With GGA-PBEsol, we obtain for neutral Vac<sub>Ti</sub> in orthorhombic VTiO<sub>4</sub> (Cmmm, #65) (cell size N<sub>atoms</sub> = 24) an electronic density of states near the Fermi level (within about 0.4 eV) of 0.047 states/eV per atom.

Calculations on a 2D form of ordered BiSbSe<sub>0.5</sub>Te<sub>2.5</sub> with GGA-PBE (remark: doubtful) yield a CBM depth below vacuum of 4.4 eV.

With PET-OMat-S (machine-learned potential), we obtain for tetragonal PdNiCo<sub>10</sub>Fe<sub>2</sub>Mn<sub>2</sub> (I4/mmm, #139) a formation energy per atom of 0.0 eV per atom.

With r²SCAN, we obtain for orthorhombic NbTa<sub>2</sub>Si<sub>6</sub>(0 0 1) (C222, #21) (film thickness 13.1 Å) a theoretical VBM–CBM gap of 0.0 eV.

With r2SCAN+rVV10, we obtain for a 2D form of alpha-germanium monoselenide (1-layer-thick film) an electron band mass of 0.19 m₀.

Calculations on a neutral S vacancy in Ge2SSe (R3m) (28-atom cell, from the pure elements) with GGA-PBE (remark: doubtful: it includes the strain energy of another functional's geometry) yield a formation enthalpy of 1.9 eV.

Measurements on MoN (phase not stated) find a work function of 5.33 eV (capacitor top electrode material). With GGA-PBEsol, we obtain for the (11-20) surface of MoN (P63/mmc) (7.2 Å film) an electron work function of 4.0 eV.

Calculations on neutral V<sub>Sb</sub> in hexagonal PtBaSb (P-6m2, #187) (24-atom supercell, referenced to the pure elements) with GGA-PBE yield a formation enthalpy of 2.6 eV.

Measurements on ZnSiO3 (C2/c) find a volume of 11.05 Å³/atom (diffraction). With rigid-ion Morse (force field), we obtain for ZnSiO3 (C2/m) (remark: doubtful: it relaxed to a cell whose proportions differ from the given one's by over 8%) a V/N of 11 Å³/atom.

In experiments on CdTe (zinc blende, F-43m), the electron affinity is 4.3 eV. Calculations on wurtzite cadmium telluride(11-20) (film thickness 13.8 Å) with GGA-PBEsol yield a CBM depth below vacuum of 3.9 eV.

With GGA-PBEsol, we obtain for orthorhombic FeCo(1 0 0) (Cmmm, #65) (film thickness 5.6 Å) an average nearest-neighbor distance ⟨d<sub>NN</sub>⟩ of 2.337 Å, a slab thickness d between the centres of the outermost atoms of 4.145 Å and a separation of the closest pair of atoms of 2.327 Å.

Calculations on tetragonal ordered W<sub>0.2</sub>Mo<sub>0.8</sub>(1 1 0) (I4/m, #87) (film thickness 9.9 Å) with DFT-LDA yield an electronic density of states near the Fermi level (within about 0.2 eV) of 0.739 states/eV per atom.

Calculations on a 2D form of monoclinic BiSbS<sub>3</sub> (Cm, #8) (2 ML) with HSE06+D3(BJ) yield an ionisation energy of 6.1 eV.

With PBE+D3(BJ), we obtain for Sb<sub>Se</sub> in hexagonal CuSc<sub>2</sub>S<sub>3</sub>Se (P-6m2, #187) (sublattice concentration 1/4) a lattice parameter along the a axis of 3.765 Å, a cell parameter along the c axis of 11.98 Å, a ⟨d⟩ from the doped site to its 6 NNs of 2.887 Å and a relative change in volume per atom of 0.662 %.

Calculations on trigonal AlTi<sub>3</sub>N<sub>4</sub> (P3m1, #156) with r²SCAN yield an electronic density of states near the Fermi level (within about 0.4 eV) of 0.524 states/eV per atom.

With optB88-vdW, we obtain for Pb<sub>Ga</sub> (site 1 of 2) in rhombohedral AlGa<sub>4</sub>InP<sub>6</sub> (R3, #146) (sublattice concentration 1/8) (remark: doubtful) a M<sub>tot</sub> per cell of 0.250 μB and a max. atomic spin moment m<sub>s</sub> of 0.027 μB.

With PET-OMat-S (machine-learned potential), we obtain for orthorhombic SnHfO<sub>4</sub>(0 1 0) (Cmmm, #65) (film thickness 13.6 Å) a surface energy of 1.1 J m-2.

With DFT-LDA, we obtain for tetragonal BiCuOTe(1 0 0) (P4/nmm, #129) (film thickness 8.0 Å) (remark: doubtful: it includes the strain energy of another functional's geometry) a surface energy of 0.6 J m-2.

With PBE+D3(BJ), we obtain for trigonal Ga<sub>2</sub>CO(11-20) (P3m1, #156) (film thickness 10.0 Å) (remark: doubtful) an electronic density of states near the Fermi level (within about 0.2 eV) of 0.095 states/eV per atom.

With rVV10, we obtain for monoclinic In<sub>2</sub>S<sub>2</sub>Se(1 0 0) (C2, #5) (film thickness 14.8 Å) (remark: doubtful: it includes the strain energy of another functional's geometry) a surface energy of 0.5 J m-2.

With DFT-LDA, we obtain for cubic inverse perovskite Ca<sub>3</sub>GeO (remark: doubtful) a v<sub>L</sub> (polycrystal) of 6.436 km s⁻¹, a polycrystalline transverse sound velocity of 4.003 km s⁻¹ and a Debye temperature derived from elastic moduli of 487.4 K.

Calculations on triclinic ordered Na<sub>0.5</sub>Li<sub>0.5</sub>CaHSiO<sub>4</sub> (P1, #1) with r²SCAN (remark: doubtful: it includes the strain energy of another functional's geometry) yield a formation energy per atom of -2.7 eV per atom.

Calculations on neutral V<sub>Ge</sub> in hexagonal ordered Sn<sub>0.5</sub>Ge<sub>0.5</sub> (P6<sub>3</sub>mc, #186) (cell size N<sub>atoms</sub> = 36) with GGA-PBEsol yield an avg. 1NN radial relaxation around the defect (+ outward, − inward) of -0.421 Å and a maximum host-atom displacement of 0.474 Å.

With PET-OMAD-S (machine-learned potential), we obtain for In2GaAl2P5 (Cm) an arithmetic mean of the Voigt and Reuss shear moduli of 36.25 GPa and an isotropic Young's modulus in the Voigt–Reuss–Hill (VRH) scheme of 93.55 GPa.